DFT results

With RPBE//rev-vdW-DF2, we obtain for the reaction MoCp(CO)2(NO)(g) + 14/5 CH3OH(g) → Mo(s) + 3/5 CpH(g) + 29/5 HCHO(g) + HCN(g) (remark: this method missed its lab check, putting depositions too far uphill) a ΔE_el for the reaction of 4.74 eV, a Gibbs free energy change at 200 °C for gaseous reactants and products each at 1 bar of 1.60 eV, a Gibbs free energy change at 300 °C for gaseous reactants and products each at 1 bar of 1.06 eV and a Gibbs free energy change at 400 °C for gaseous reactants and products each at 1 bar of 0.52 eV. Calculations on OH⁻ formation from AsO(OH)2 by gas-phase DEA with loss of neutral AsO(OH) with ωB97M-V//ωB97X-D3(BJ) (remark: not checked against measurements) yield a thermodynamic threshold (T = 0 K) of -0.21 eV. Calculations on a 4-layer stack of MoS2 in AbA BaB AbA BaB stacking (sites lettered from the bottom, anions in capitals) with rev-vdW-DF2 (remark: not checked against measurements) yield a cell parameter a (kept at the isolated-layer value) of 3.163 angstrom, a binding energy per interface between layers of 22.77 meV/Å^2, an out-of-plane potential difference (top minus bottom, in vacuum) of 0.0 mV and a 2D polarization P_z (+z upward, normal to the layers) of 0.000 pC/m. Calculations on the point defect Re_Ti in anatase O2Ti in I4_1/amd, No. 141 with DFT-r2SCAN (remark: the spin is unsure) yield an unpaired electron count at charge +3 of 0.0, an unpaired electron count at charge +2 of 1, an unpaired electron count at charge +1 of 2, an unpaired electron count at charge 0 of 3, a m_loc(Re), q = +2, PAW-sphere projection of 0.78 μ_B and a m_loc(Re), q = +1, PAW-sphere projection of 1.47 μ_B. Calculations on a vacancy of Al in α-Al2O3 in R-3c (charge 0, spin 3/2, about C3 symmetry, nucleus: O with 3 Al at 1.87 to 1.94 Å, with the most spin, mean of 3 alike) with r2SCAN on HSE06 geometries (remark: the ground state is unsure) yield an electric quadrupole interaction constant eQV_zz/h of O-17 of -11.4 MHz and a Voronoi atomic spin population ρ of 0.700 electrons. With LAK + defect scattering theory, we obtain for the point defect v_Al in cubic Al in Fm-3m, No. 225 a dilute-limit defect resistivity per at.% of 1.53 μΩ cm per at.%. Calculations on a 5-atom Nb cluster on Cu(111) (lowest form found, unreacted with the surface) with DFT-PBEsol (remark: the same calculation in r2SCAN+rVV10 missed its lab check) yield an island binding energy per atom with respect to well-separated adatoms (> 0 if bound) of 2.21 eV, a detachment energy of one atom to an isolated adatom of 2.43 eV, an energy per metal atom referenced to the bulk phase of the metal of 1.55 eV and a reaction energy for dissociation into adsorbed fragments of 3 and 2 atoms of 2.32 eV. With LAK on r2SCAN geometries, we obtain for an In atom (bonded to 6 O at 2.06 to 2.45 Å) in amorphous phase of In-Ga-Zn-O with 3:1:1 cation stoichiometry (quenched sample no. 1, free of defects) (remark: such values missed their lab check, which had only other elements; a learned potential made the glass) a ¹¹⁵In C_Q of 62 MHz. With ωB97M-V//ωB97X-D3(BJ), we obtain for the gas-phase silylation reaction ScBr3 + Si2H6 → Sc(SiH3)Br2 + SiH3Br a quantum tunnelling correction factor at 100 °C from the Eckart model for the highest transition state of 1, a quantum tunnelling correction factor at 200 °C from the Eckart model for the highest transition state of 1, a quantum tunnelling correction factor at 300 °C from the Eckart model for the highest transition state of 1 and a quantum tunnelling correction factor at 400 °C from the Eckart model for the highest transition state of 1. Calculations on a free-standing (011) film of 8 cation layers cut from monoclinic (P21/c) ZrO2 (with 3 × (O added as a peroxide) on each face per 38 Å² cell) with r2SCAN+rVV10 (remark: the same calculation in HSE06 missed its lab check; the k-mesh can miss a band edge) yield an IE from the bulk valence band edge (two-face mean) of 7.67 eV. With CCSD(T)//ωB97X-D3(BJ), we obtain for gaseous AuF (name: gold monofluoride) (remark: not checked against measurements) a vertical electron affinity (VEA) of 2.12 eV, an electron affinity (adiabatic) of 2.20 eV and a vertical detachment energy (VDE) of the anion of 2.44 eV. Experimentally, Cu2InTi (Fm-3m) has a = 6.222 Å (diffraction). With DFT-PBEsol, we obtain for L21 Cu2InTi a unit-cell edge length a of 6.163 angstrom. With DFT-r2SCAN, we obtain for an In atom (bonded to 5 O; 2.69 Å from the defect) at interstitial H (charge +1; as a hydroxyl; nearest metals In at 2.5 Å, In at 2.7 Å, In at 2.7 Å, Ga at 2.7 Å and Ga at 2.8 Å) in amorphous InGaZnO4 (remark: such values missed their lab check, which had only other elements; a learned potential made the glass) a ¹¹⁵In C_Q of 163 MHz and an EFG tensor asymmetry of 0.47. With r2SCAN-D4//ωB97X-D3(BJ), we obtain for the appearance of H⁺ from gaseous RuH2(CO)4 under electron impact (co-products: RuH(CO)4 + 2 e⁻) (remark: not checked against measurements) a thermodynamic threshold (T = 0 K) of 16.57 eV. Calculations on the reaction [C2H5O]* + HfCl4 → Cl* + [C2H5O]HfCl3* at a full inhibitor layer of ethanol (bound by EtOH → C2H5O* + ½ H2; 5.7 per nm²), less one molecule per cell, on bare Ru(0001) surface (1.57 nm² of surface per supercell) with rev-vdW-DF2//r2SCAN+rVV10 (remark: not checked against measurements; an unconfirmed saddle) yield a saddle-point energy relative to the isolated reactants of -2.42 eV. Calculations on a free-standing (-111) film of 6 cation layers cut from monoclinic (P21/c) HfO2 (bare, doped with 1 Ba for Hf and 1 O vacancy per 44 Å² cell, dopants in the middle layers) with one-shot HSE06 on r2SCAN+rVV10 orbitals and geometries (remark: not checked against measurements; the k-mesh can miss a band edge) yield an ionisation potential referenced to the higher of the two faces' vacuum levels of 7.62 eV, an IE (lower-E_vac face) of 7.26 eV, an electron affinity (EA) at the higher-vacuum-level face of 2.60 eV, an EA (lower-vacuum-level face) of 2.23 eV and a calculated bandgap (counting any surface states) of 5.0 eV.